Simulation summary

compound, space group, case, expt., theory, atomic volume [Å³ per atom]
MoAl2, #141, at a pressure of 4 GPa, -, SevenNet-l3i5 (machine-learned potential), 14.9
MgReN2, #194, -, -, GGA-PBEsol, 9.7
Ni3Sn2Sb2, #12, [001] axis strained uniaxially by +1%, -, GGA-PBE, 18.7
LaScAl2O6, Imm2, +1% uniaxial strain along [001], -, r²SCAN, 10.3
SnRuAs2, R3m, at 1 GPa, -, GGA-PBE, 24.4
4H-SiC, P63mc, +0.8% uniaxial strain along [1-100], "unstrained SiC (24-layer polytype, R3m): volume 10.37 Å³/atom (diffraction)", Vashishta (force field), 10.3
Zn2SnSiO6, #146, -, -, rigid-ion Morse (force field), 10.1
MnCoNi6, #25, [010] axis strained uniaxially by +1%, -, GGA-PBEsol, 10.6
CuMnSb, #119, -, -, PET-OMat-S (machine-learned potential), 19.0
CaS, #194, -, CaS (Fm-3m): volume 23.03 Å³/atom (diffraction), PET-OMat-S+D3(BJ) (machine-learned potential), 27.4
CaMg2PBi, P3m1, -, -, WC, 25.5
Ni6GaBi, Pmm2, +4.5% biaxial strain in the (010) plane, -, PET-OMat-S (machine-learned potential), 13.3
Ga4SeS3, P3m1, -2.4% biaxial strain in the (0001) plane, -, LDA, 20.8
PtNi, R-3m, -, -, GGA-PBEsol, 13.0
zincblende InAs, #216, [111] axis strained uniaxially by +0.75%, unstrained InAs (F-43m): volume 27.79 Å³/atom (diffraction), PET-OMat-S+D3(BJ) (machine-learned potential), 28.7
TaSTe, #160, -, -, LDA, 21.3